DFT results

rVV10 run on Sn3SeS5 (P3m1) finished: electron band mass = 0.36 m₀
MS2 run on AuGeAs (R3m), on the lattice of AuSiAs finished: theoretical band gap = 0.26 eV
r2SCAN run on Pb3ZrO8 (C222) finished: calculated density = 7.454 g/cm3, nearest-neighbor distance averaged over all atoms = 2.121 Å, length of lattice vector a = 5.825 Å, b-axis lattice constant = 11.04 Å, lattice constant c = 5.827 Å, average bond length from Pb to its 6 closest atoms = 2.172 Å
MS-PBEl run on C15 Co2Ti, +2% (110) biaxial strain finished: electronic density of states near the Fermi level (within about 0.2 eV) = 1.397 states/eV per atom, E_strain = 11.71 meV/atom, mean in-plane stress σ_∥ (positive = tensile) = 7.694 GPa
MACE-MPA-0 (machine-learned potential) run on Hg2Au2Ba3As4 (P-3m1) finished: lowest ω_opt(Γ) (< 0 if imaginary) = 25.86 cm-1
r2SCAN run on ordered In0.5Ga0.5P0.5Sb0.5 (Pmn21), constrained to the InGaAsSb lattice finished: nearest-neighbor distance averaged over all atoms = 2.539 Å, ⟨d⟩ from the P site to its 4 NNs = 2.524 Å
MS-B86bl run on PbSi2Ge3 (P3m1) finished: formation energy from the elements = 0.21 eV per atom
PET-OMAD-S (machine-learned potential) run on Sc2Y2CSb2 (I4/mmm) finished: formation energy from the elements = -1.03 eV per atom
PET-OMat-S (machine-learned potential) run on W2Mo2SiGe7 (I4mm) finished: formation energy from the elements = -0.06 eV per atom
rVV10 run on ordered InI0.5Cl0.5Br2 (P1) finished: hole effective mass m_h* harmonically averaged over directions = 1.173 m₀, G_VRH = 7.32 GPa, E_Hill = 18.95 GPa, ω_max(Γ) of the simulation cell = 224.3 cm-1, mixing enthalpy with respect to Cm InClBr2 and Cm InIBr2 = 0.700 meV/atom, Poisson's ratio ν_H in the Hill approximation = 0.295
PET-OMat-S (machine-learned potential) run on ordered Zn0.4Cd0.6Te (I-4m2) (remark: without LO-TO splitting) finished: highest optical phonon frequency at Γ = 176 cm-1
PET-MAD-S 1.6 (machine-learned potential) run on orthorhombic copper germanium selenide (Imm2) finished: volume = 21.6 Å3/atom; vs expt.: Cu2GeSe3 (Cc): volume = 21.48 Å³/atom (293 K, diffraction)
PBEsol run on Zn2IrAl (I-4m2) finished: ρ × λ (directional average) = 13.46 10⁻¹⁶ Ω m², ρλ perpendicular to the c-axis = 11.50 10⁻¹⁶ Ω m², ρλ along the c-axis = 20.38 10⁻¹⁶ Ω m², Poisson's ratio ν_H in the Hill approximation = 0.298, v_L (polycrystal) = 5.109 km s⁻¹, polycrystalline transverse sound velocity = 2.740 km s⁻¹
PET-OMat-S (machine-learned potential) run on RuTa5 (Cmmm), +4.5% [100] uniaxial strain, lateral dimensions fixed (remark: without LO-TO splitting) finished: highest optical phonon frequency at Γ = 177 cm-1
r2SCAN run on Ca2SrNSb (P4/mmm) (remark: without LO-TO splitting) finished: highest optical phonon frequency at Γ = 324 cm-1
PBEsol run on GaIn5P5As (P3m1), -2% (11-20) biaxial strain finished: E_strain = 8.246 meV/atom, mean in-plane stress σ_∥ (positive = tensile) = -2.671 GPa